First-principles data

[LDA] cubic HfNF (No. 216), -3.6% strain applied along the [111] axis: E_strain = 8.185 meV per atom, applied uniaxial stress (σ > 0 for tension) = -6.657 GPa
[HSE06] rhombohedral CdZnSn2O6 (No. 146): calculated bandgap = 2.73 eV
[r2SCAN+D3(BJ)-ATM] orthorhombic Al2O3 (No. 33): cell volume per atom = 8.9 Å^3/atom; vs experiment: volume = 9.03 Å³/atom (diffraction)
[MACE-MPA-0+D3(BJ) (machine-learned potential)] trigonal InGa3Se2S2 (No. 156), (10-10) plane strained biaxially by +3.6%: cell volume per atom = 26.3 Å^3/atom
[PET-MAD-S 1.6 (machine-learned potential)] monoclinic ordered Sn0.5Ge0.3Si0.2 (No. 8): cell volume per atom = 28.3 Å^3/atom
[PBEsol] monoclinic WMo2N3 (No. 12): frequency of the lowest Γ-point optical mode (negative values denote imaginary frequencies) = 109.7 cm⁻¹
[PBEsol] trigonal Y5AlN6 (No. 157): hole eff. mass (directional harmonic avg.) = 0.506 mₑ
[LAK] Ag2PdAl (P3m1), at 2.5 GPa (remark: doubtful): ⟨v_F⟩ = 7.916 10⁵ m/s
[PBEsol] B2 AgF (remark: doubtful): average DOS within approximately ±0.2 eV of the Fermi level = 0.147 states/eV per atom
[PBEsol] tetragonal IrPd2NiGe2 (No. 115), +2.4% strain applied along the [100] axis: cell volume per atom = 14.4 Å^3/atom
[WC] Mo2Co (Fm-3m) (remark: not the ground state): ΔH_f = 0.65 eV per atom
[GFN1-xTB (tight binding)] orthorhombic TaW2MoSe8 (No. 25), (010) plane strained biaxially by -2%: cell volume per atom = 18.1 Å^3/atom